Calculated properties

[DFT (r2SCAN)] monoclinic CaO4H4(O2) in C2/m: average volume per atom = 11.1 A^3/atom
[DFT (r2SCAN)] K3VS4 in I-43m: average volume per atom = 28.0 A^3/atom [experiment: K3VS4 (Pnma): volume 27.56 Å³/atom (diffraction)]
[r²SCAN+rVV10] U5O13 in P2/m: shear modulus μ = 45 GPa, Young's modulus (Y) = 119 GPa
[DFT-PBE] cubic Na2ZrI6 in Fd-3m: density ρ = 2.06 g/cm³, signed distance to the hull of all other phases (positive above) = 27 meV per atom, cohesive energy (E_coh) = 2.87 eV per atom
[DFT (r2SCAN)] rhombohedral BaLa2U2O10 in R-3m: B_0 = 151 GPa
[DFT (r2SCAN)] K2TlVO4 in Ccc2: average volume per atom = 18.2 A^3/atom
[DFT (r2SCAN)] cubic PbCO3 in P2_13: average volume per atom = 14.2 A^3/atom [experiment: PbCO3 (Pnma): volume 13.50 Å³/atom (diffraction)]
[DFT (r2SCAN)] BaZn2F6 in P63/mcm: density ρ = 4.57 g/cm³, signed distance to the hull of all other phases (positive above) = 22 meV per atom, cohesive energy (E_coh) = 4.26 eV per atom
[DFT (r2SCAN)] cubic Cr in Im-3m: B_0 = 108 GPa [experiment: bulk modulus 160.2 GPa]
[DFT (r2SCAN)] rhombohedral CrRh2VO6 in R3: maximum on-site magnetic moment = 2.40 μ_B, saturation magnetization = 0.57 T, energetic preference for ferromagnetism over the lowest-lying alternative ordering = 6 meV per magnetic atom
[r²SCAN+U] orthorhombic PbMnO2 in Pnma: density ρ = 6.99 g/cm³, signed distance to the hull of all other phases (positive above) = 91 meV per atom
[r²SCAN+rVV10] Mg3SbAs in P63mc: density ρ = 3.40 g/cm³, signed distance to the hull of all other phases (positive above) = 18 meV per atom, cohesive energy (E_coh) = 2.88 eV per atom
[DFT (r2SCAN)] rhombohedral Na8Cd3S7 in R3: density ρ = 2.83 g/cm³, signed distance to the hull of all other phases (positive above) = 58 meV per atom, cohesive energy (E_coh) = 2.89 eV per atom
[DFT (r2SCAN)] trigonal SrZn2Ge2 in P-3m1: average volume per atom = 22.7 A^3/atom
[DFT-PBEsol] zinc-blende ZnS in F-43m: theoretical band gap = 2.09 eV [experiment: band gap 3.8 eV (zincblende, direct)]
[DFT-PBE] orthorhombic Cs2Pd in Pnma: density ρ = 4.44 g/cm³, cohesive energy (E_coh) = 1.65 eV per atom